DFT results

Formula  Space group  Case  Theory  Remark  Volume [Å³/atom]  lab value
Mo₅Ti₃  P4/mmm, no. 123  ε_biax = +2.4% in the (110) plane  HSE03  -  16  -
Ge₂ZrF₈  C2/m, no. 12  -  r²SCAN+rVV10  -  15  -
BaSiF  R-3m, no. 166  -  PET-MAD-S 1.6 (machine-learned potential)  -  23  -
Cu₂SrO₂  I4₁/amd, no. 141  ε_biax = +1.5% in the (110) plane  rigid-ion Morse (force field)  doubtful: it relaxed to a cell whose proportions differ from the given one's by over 8%  14  -
TiCu₂Ag₂S₄  I-42m, no. 121  -  TM  -  19  -
Cu₇S₅SeTe  R3m, no. 160  at 6 GPa  GGA-PBEsol  -  17  -
AlAg₅  Cmmm, no. 65  -  r²SCAN  -  17  -
AgCu  R-3m  +0.75% uniaxial strain along [0001]  SCAN+rVV10  -  14  -
In₄Au₅AgSb₄  P-1, no. 2  at 3 GPa  GGA-PBEsol  -  23  -
Pb3ZnS2Se2  R3m  -  GGA-PBEsol  -  24  -
Al₂W₃Mo₂Ta  C2, no. 5  -  PET-OMAD-S (machine-learned potential)  -  15  -
Mo₂TiWTe₈  Imm2, no. 44  under uniaxial strain of +2.4% in the [010] direction  rev-vdW-DF2  -  26  -
LaCdSrBaTe₄  Imma, no. 74  Imma-type order, 50% pairs of dissimilar atoms  SevenNet-0 (machine-learned potential)  -  37  -
IrZr₆Sb₂  P-62m, no. 189  ε_biax = -2.4% in the (0001) plane  MACE-MPA-0 (machine-learned potential)  -  21  -
alpha-dimagnesium tricarbide  -  ε_biax = -2% in the (001) plane  r²SCAN  -  12  -
Fe5Co2Ni  I4/mmm  -1% biaxial strain in the (001) plane  GGA-PBEsol  -  11  -
Ba2Ca2Au4BiSb3  Cm  -  GGA-PBEsol  -  27  -
ordered Sc₃Sb₂Se₀.₅S₀.₅  C2, no. 5  -  r²SCAN  -  23  -
Sc₈AsP₅Se₂  Immm, no. 71  -  r²SCAN  -  19  -
Mo₅NbTi  Fmm2, no. 42  under uniaxial strain of +1% in the [010] direction  r²SCAN  -  16  -
Cd2ZnGe2O7  P-421m  -  MACE-MPA-0 (machine-learned potential)  -  14  -
21H-carborundum  -  ε_biax = +2% in the (0001) plane  r²SCAN+D3(BJ)  -  11  unstrained SiC (24-layer polytype, R3m): volume = 10.37 Å³/atom (diffraction)
Al₃NiPd₂Zr₃  P-62m, no. 189  under uniaxial strain of -1% in the [11-20] direction  SevenNet-0 (machine-learned potential)  -  17  -
Ag₆MnTi  P4/mmm, no. 123  -  r²SCAN  -  17  -